Calculated properties

Within PET-OMat-S (machine-learned potential), BeCdGe$_2$As$_4$ in #82 ([001] axis strained uniaxially by +1%) is found to have a V/N of 23 A^3/atom.
ordered Al$_{0.5}$Ga$_{0.5}$P$_{0.5}$As$_{0.25}$Sb$_{0.25}$ in #25 was studied in DFT (r2SCAN), where its V/N equals 23 A^3/atom.
ordered W$_{1.5}$Mo$_{0.5}$AlC in #156 was studied in WC, where its V/N equals 13 A^3/atom.
rocksalt calcium selenide in #225 was studied in DFT (PBEsol), where its V/N equals 25 A^3/atom.
RuCu$_3$ in #221 was studied in hybrid DFT (HSE06), where its V/N equals 12 A^3/atom.
zincblende indium nitride ([111] axis strained uniaxially by +2.4%) was studied in DFT (PBEsol), where its V/N equals 16 A^3/atom. In experiments on unstrained InN (P63mc), the volume is 15.39 Å³/atom (diffraction).
K$_6$AgAuO$_2$ in #187 was studied in hybrid DFT (HSE06), where its V/N equals 34 A^3/atom.
Within DFT (r2SCAN), Ga6N4PAs in P3m1 is found to have a V/N of 14 A^3/atom.
In$_2$GaP$_3$ in #119 (at 4 gigapascals) was studied in DFT-LDA, where its V/N equals 22 A^3/atom.
YScAu$_2$Ge$_2$ in #156 was studied in BEEF-vdW, where its V/N equals 20 A^3/atom.
Within PET-OMat-S (machine-learned potential), ordered Mg$_{0.5}$Zn$_{0.5}$SiAs$_2$ in #7 is found to have a V/N of 23 A^3/atom.
MgSnPAs in #24 was studied in DFT (PBEsol), where its V/N equals 26 A^3/atom.